Simulation summary

Crystal, Symmetry, System, Method, Remark, Result, experiment
N4 Nb2 Ta1 Zr1, P3m1, "+2.4% biaxial strain in (0001), no Poisson relaxation", GGA-PBE, -, density of electronic states g(E) within roughly 0.2 eV on either side of the Fermi level 0.253 states/eV per atom, -
ZrTi2Cr2N5, R3m, -, DFT-LDA, -, density of electronic states g(E) within roughly 0.2 eV on either side of the Fermi level 1.095 states/eV per atom; largest on-site spin moment 0.001 Bohr magnetons, -
Sn1 Te4 Zr1, P3m1, (0001)-plane biaxial strain: +1.6%, DFT-LDA, -, density of electronic states g(E) within roughly 0.2 eV on either side of the Fermi level 0.413 states/eV per atom, -
ordered Ta0.5Nb0.5Ru, P4/mmm, (001)-plane biaxial strain: +1.6%, GGA-PBE, -, density of electronic states g(E) within roughly 0.2 eV on either side of the Fermi level 0.915 states/eV per atom; mean Fermi velocity ⟨vF⟩ 3.621 10⁵ m/s, -
Br2 Fe1, -, "2D form, isotropic in-plane strain of +3%", DFT-LDA, -, density of electronic states g(E) within roughly 0.2 eV on either side of the Fermi level 1.052 states/eV per atom; spin polarization near the Fermi level -100 %; largest on-site spin moment 3.501 Bohr magnetons; strain energy 11.77 meV atom⁻¹; mean in-plane 2D stress (positive = tensile) 1.551 N/m, -
C1 W1, P63mc, (0001)-plane biaxial strain: +2%, AM05, -, density of electronic states g(E) within roughly 0.2 eV on either side of the Fermi level 0.485 states/eV per atom, -
As1 Bi1 Nb2 S4, P-3m1, -, vdW-DF-C09, -, density of electronic states g(E) within roughly 0.2 eV on either side of the Fermi level 0.280 states/eV per atom, -
Au1 Pd1, R-3m, (0001)-plane biaxial strain: +0.8%, r²SCAN, -, "density of electronic states g(E) within roughly 0.2 eV on either side of the Fermi level 0.581 states/eV per atom; mean Fermi velocity ⟨vF⟩ 5.377 10⁵ m/s; strain energy 1.493 meV atom⁻¹; average in-plane normal stress (+ tensile, − compressive) 1.800 GPa", -
Ni2 Si4 Ti1 W1, P2/m, -, r²SCAN, -, density of electronic states g(E) within roughly 0.2 eV on either side of the Fermi level 0.425 states/eV per atom, -
MoSi2-type Cr2Al, -, -, GGA-PBEsol, -, density of electronic states g(E) within roughly 0.2 eV on either side of the Fermi level 0.856 states/eV per atom; mean Fermi velocity ⟨vF⟩ 2.732 10⁵ m/s, -
Y2InPb5, I4/mmm, -, GGA-PBE, -, density of electronic states g(E) within roughly 0.2 eV on either side of the Fermi level 0.572 states/eV per atom; Voigt–Reuss–Hill shear modulus 14.17 GPa; VRH-averaged elastic modulus E 38.81 GPa; elastic stiffness constant C11 71.97 GPa; elastic stiffness constant C12 32.36 GPa; elastic stiffness constant C13 44.19 GPa, -
Mg2 Sc1 Ta1, Pmm2, (001)-plane biaxial strain: +2.4%, GGA-PBE, -, density of electronic states g(E) within roughly 0.2 eV on either side of the Fermi level 0.911 states/eV per atom, -
N1 Ti3 Y1, Pm-3m, -, r²SCAN, -, density of electronic states g(E) within roughly 0.2 eV on either side of the Fermi level 1.102 states/eV per atom, -
hexagonal MnFeP, P-62m, -, r²SCAN, -, density of electronic states g(E) within roughly 0.2 eV on either side of the Fermi level 0.300 states/eV per atom; spin polarization near the Fermi level 17.44 %; largest on-site spin moment 3.230 Bohr magnetons, MnFeP (Pnma): ordered moment 2.6 μB (for Mn)
AuAg2Pd3, Amm2, -, GGA-PBE, -, density of electronic states g(E) within roughly 0.2 eV on either side of the Fermi level 0.475 states/eV per atom, -
Br1 Dy1 P1 Sn1, R3m, -, r2SCAN+rVV10, doubtful, density of electronic states g(E) within roughly 0.2 eV on either side of the Fermi level 0.930 states/eV per atom; spin polarization near the Fermi level -60.08 %, -
delta2-MoN, -, "+2.25% biaxial strain in (11-20), no Poisson relaxation", PW91, -, density of electronic states g(E) within roughly 0.2 eV on either side of the Fermi level 0.527 states/eV per atom; mean Fermi velocity ⟨vF⟩ 6.362 10⁵ m/s, -
Cd2 Mg1, C2/m, "+2% biaxial strain in (001), no Poisson relaxation", r²SCAN, -, density of electronic states g(E) within roughly 0.2 eV on either side of the Fermi level 0.277 states/eV per atom, -
Cd2 Zn1, I4/mmm, -, DFT-LDA, -, density of electronic states g(E) within roughly 0.2 eV on either side of the Fermi level 0.333 states/eV per atom; mean Fermi velocity ⟨vF⟩ 13.12 10⁵ m/s, -
ordered W0.5Mo0.5N, P3m1, uniaxially strained by -0.5% along [11-20], GGA-PBE, -, density of electronic states g(E) within roughly 0.2 eV on either side of the Fermi level 0.673 states/eV per atom; strain energy 0.192 meV atom⁻¹; uniaxial stress σ (positive in tension) -0.999 GPa, -
S1 Se3 Ta1 W1, P3m1, (0001)-plane biaxial strain: -0.75%, PBE+D3(BJ), -, "density of electronic states g(E) within roughly 0.2 eV on either side of the Fermi level 0.440 states/eV per atom; strain energy 1.784 meV atom⁻¹; average in-plane normal stress (+ tensile, − compressive) -1.797 GPa", -
Y1 Zn1, Pm-3m, cell parameters taken from LaZn, GGA-PBE, -, density of electronic states g(E) within roughly 0.2 eV on either side of the Fermi level 1.113 states/eV per atom; mean Fermi velocity ⟨vF⟩ 3.255 10⁵ m/s, -
Ag1 Mg6 Sb1, Amm2, -, GGA-PBEsol, -, density of electronic states g(E) within roughly 0.2 eV on either side of the Fermi level 0.371 states/eV per atom, -
Li2Ga, Cmcm, -, DFT-LDA, -, density of electronic states g(E) within roughly 0.2 eV on either side of the Fermi level 0.231 states/eV per atom, -